Simulation summary

## GeGa2Te4 (I-4m2)
LAK results
DOS near EF (about ±0.2 eV): 0.480 states/eV per atom

## WMoTe4 (P21/m), +1.6% biaxial strain in the (001) plane
PBEsol results
DOS near EF (about ±0.4 eV): 0.349 states/eV per atom

## ordered Sn0.5Si0.5O2 (C2221, #20)
MACE-MPA-0 (machine-learned potential) results
remark: without LO-TO splitting
ω_max(Γ): 990 cm⁻¹

## Mo2W5 (Fmmm, #69), +1.2% [010] uniaxial strain
MACE-MPA-0 (machine-learned potential) results
volume per atom: 16.0 Å^3/atom

## LaNbO6Pb2 (Pmm2, #25)
WC results
calculated band gap Eg: 1.65 eV

## NSiWZr (R3m, #160)
PET-MAD-S 1.6 (machine-learned potential) results
remark: doubtful: it relaxed to a cell whose proportions differ from the given one's by over 8%
volume per atom: 13.9 Å^3/atom

## ordered Ga1.5Al0.5O3 (Cm, #8), -1.5% [001] uniaxial strain
SevenNet-0 (machine-learned potential) results
volume per atom: 10.5 Å^3/atom

## GeO4W (Pmn21, #31)
CHGNet 0.3.0 (machine-learned potential) results
remark: doubtful: it relaxed to a cell whose proportions differ from the given one's by over 8%; without LO-TO splitting
ω_max(Γ): 728 cm⁻¹

## BrPTi (P3m1, #156), (0001) in-plane biaxial strain of -1.5%, no out-of-plane cell relaxation
PBE+D3(BJ) results
lowest q = 0 optical phonon frequency ν_opt (minus sign if imaginary): 121.3 cm⁻¹

## B2MnMoW (Cmmm, #65)
PBEsol results
volume per atom: 10.4 Å^3/atom

## orthorhombic zinc germanium nitride, (001) biaxial strain, ε = -3%
PBEsol results
unit-cell parameter a: 5.281 Å
lattice parameter b: 6.216 Å
lattice parameter c: 5.268 Å
crystal density: 6.377 g cm⁻³
average distance from each atom to its closest neighbor: 1.872 Å
minimum distance from Ge to its nearest neighbors: 1.835 Å
experimental value: ZnGeN2 (ordered orthorhombic, wurtzite-derived, Pna21): a = 6.45, b = 5.462, c = 5.193 Å (powder X-ray diffraction, on the paper's own axes)

## ordered AlP0.25As0.75 (Cm, #8)
PBEsol results
remark: doubtful
me*: 0.34 m₀

## ordered Cs0.5Rb0.5I (P4/mmm, #123)
PBEsol results
remark: without LO-TO splitting
ω_max(Γ): 74 cm⁻¹

## O6PbSnTi2 (Pmm2, #25)
PBEsol results
DOS near EF (about ±0.2 eV): 0.391 states/eV per atom
spin polarization around the Fermi energy: -12.81 %
maximum spin magnetic moment on a single atom: 0.274 μB

## CNRuTi (P63mc, #186), pressure: 2 GPa
r2SCAN results
unit-cell parameter a: 2.957 Å
lattice parameter c: 11.10 Å
crystal density: 6.909 g cm⁻³
average distance from each atom to its closest neighbor: 1.989 Å
minimum distance from C to its nearest neighbors: 2.022 Å
maximum first-shell C–neighbour separation r_max: 2.324 Å

## GaAlO3 (Cm), +2% uniaxial strain along [001]
HSE06@PBE results
calculated Eg^dir: 5.107 eV
experimental value: GaAlO3 (alloy, R-3c): band gap = 6.45 eV (film, XPS energy-loss onset)

## ordered In0.5Ga0.5P0.5As0.5 (Pm, #6), (100) biaxial strain, ε = +1.5%
LDA results
volume per atom: 24.0 Å^3/atom

## TiSi2C3 (P3m1)
PET-MAD-S 1.6 (machine-learned potential) results
enthalpy of formation: -0.26 eV atom⁻¹

## BaO2SeSn (P4/mmm, #123)
PBEsol results
remark: doubtful
DOS near EF (about ±0.2 eV): 0.149 states/eV per atom

## AuO2Sc (P63/mmc, #194), (0001) biaxial strain, ε = +3%
HSE06 results
remark: doubtful: the step to a band edge, which was taken from another method's bands, may not hold here
calculated Eg^dir: 3.290 eV

## sodium bismuth sulfide (P4/mmm, #123), pressure: 2 GPa
LDA results
calculated band gap Eg: 0.00 eV
experimental value: NaBiS2 (alloy, Fm-3m): band gap = 1.4 eV (nanostructure, optical absorption)

## CuPd2 (Cmcm, #63), pressure: 8 GPa
PBEsol results
volume per atom: 13.1 Å^3/atom

## Ag2AlCu (Pmm2, #25), constrained to the Ag2CuSn lattice
PBE+SOC results
DOS near EF (about ±0.2 eV): 0.346 states/eV per atom

## RuCuAl4 (I422), +1% uniaxial strain along [110]
PW91 results
DOS near EF (about ±0.2 eV): 0.512 states/eV per atom

## LaNaSe6Ti2 (Amm2, #38)
MACE-MPA-0 (machine-learned potential) results
volume per atom: 25.5 Å^3/atom

## W2S3Se, sheet, -0.5% uniaxial strain in its plane, at right angles to a shortest lattice vector
PBEsol results
remark: doubtful
ionization potential (IP): 5.36 eV

## Sn3Ge3N8 (P-6)
r2SCAN results
unit-cell parameter a: 8.444 Å
lattice parameter c: 3.250 Å
crystal density: 5.677 g cm⁻³
average distance from each atom to its closest neighbor: 1.896 Å

## AlGa2In3N6 (Cm, #8)
GFN1-xTB (tight binding) results
G_VRH: 37.08 GPa
Hill-averaged Young's modulus: 97.35 GPa

## CrNbS4 (Cmmm, #65)
r2SCAN results
remark: doubtful: it includes the strain energy of another functional's geometry
enthalpy of formation: -0.86 eV atom⁻¹

## Mo2S2SeTe (P3m1), -2% uniaxial strain along [11-20]
PET-MAD-S 1.6+D3(BJ) (machine-learned potential) results
volume per atom: 19.8 Å^3/atom

## TiO2 (P42/mnm), on the lattice of SnO2
PBEsol results
remark: without LO-TO splitting
ω_max(Γ): 623 cm⁻¹
experimental value: unstrained TiO2 (rutile, P42/mnm): highest zone-centre phonon = 826 cm⁻¹ (Raman)

## MgO2Pb (Amm2, #38), (010) biaxial strain, ε = -1.5%
PBEsol results
volume per atom: 13.8 Å^3/atom